How well do first-principles methods describe PbMo2O5(SeO3)2 (P-1)?

Volume. Calculations give 14.55 Å³/atom with r2SCAN+rVV10 and 16.16 Å³/atom with HSE06. Experiment gives 14.79 Å³/atom (200 K, diffraction).